[r²SCAN+rVV10] orthorhombic intermetallic Sc₃MgIn (No. 63) (remark: the magnetic order is undecided): largest atomic moment = 0.39 μB, magnetisation = 0.08 T, size of the spin polarisation at Fermi level = 6 %
[DFT-r2SCAN] tetragonal As₃₂Be₁₆Ge₈Sn₇W (No. 81) (remark: the magnetic order is undecided): largest atomic moment = 1.06 μB, magnetisation = 0.02 T, lead of parallel spins over the best other order = -1 meV per magnetic atom
[r²SCAN+U] orthorhombic magnesium vanadium oxide (MgV₂O₅) (No. 63): largest atomic moment = 0.70 μB, magnetisation = 0.00 T, lead of parallel spins over the best other order = -3 meV per magnetic atom
[PBE0] tetragonal barium hafnium tungsten oxide (Ba₁₆Hf₇WO₃₂) (No. 123) (remark: the magnetic order is undecided): largest atomic moment = 0.85 μB, magnetisation = 0.03 T
[DFT-r2SCAN] triclinic zinc osmium tantalum oxide (Zn₈OsTa₇O₂₈) (No. 1) (remark: the magnetic order is undecided): largest atomic moment = 1.27 μB, magnetisation = 0.06 T, lead of parallel spins over the best other order = -1 meV per magnetic atom
[DFT-r2SCAN] orthorhombic intermetallic YCoOs (No. 74): largest atomic moment = 1.64 μB, magnetisation = 0.00 T, size of the spin polarisation at Fermi level = 0.00 %, lead of parallel spins over the best other order = -42 meV per magnetic atom
[r²SCAN+U] triclinic Br₂Ni₅O₁₂Se₄ (No. 2): largest atomic moment = 1.69 μB, magnetisation = 0.00 T, lead of parallel spins over the best other order = -9 meV per magnetic atom
[r²SCAN+rVV10] triclinic mercury zinc molybdenum telluride (Hg₈Zn₃MoTe₁₂) (No. 1): largest atomic moment = 2.49 μB, magnetisation = 0.00 T, size of the spin polarisation at Fermi level = 0.00 %, lead of parallel spins over the best other order = -11 meV per magnetic atom
[DFT-r2SCAN] ZrCu (Cm) (remark: the magnetic order is undecided): largest atomic moment = 0.06 μB, magnetisation = 0.03 T, size of the spin polarisation at Fermi level = 11 %
[DFT-r2SCAN] orthorhombic zirconium manganese silicide (ZrMnSi) (No. 62): largest atomic moment = 3.25 μB, magnetisation = 0.00 T, size of the spin polarisation at Fermi level = 0.00 %, lead of parallel spins over the best other order = -71 meV per magnetic atom
[DFT-r2SCAN] monoclinic intermetallic Ta₅Co (No. 12) (remark: the magnetic order is undecided): largest atomic moment = 1.46 μB, magnetisation = 0.00 T, size of the spin polarisation at Fermi level = 0.00 %, lead of parallel spins over the best other order = -1 meV per magnetic atom
[DFT-r2SCAN] high-temperature O₅V₃: largest atomic moment = 1.43 μB, magnetisation = 0.72 T, size of the spin polarisation at Fermi level = 100 %, lead of parallel spins over the best other order = 31 meV per magnetic atom [measured: O5V3 (P2/c): ordered moment = 0.67 μB (for V, 1.5 K, neutron powder diffraction)]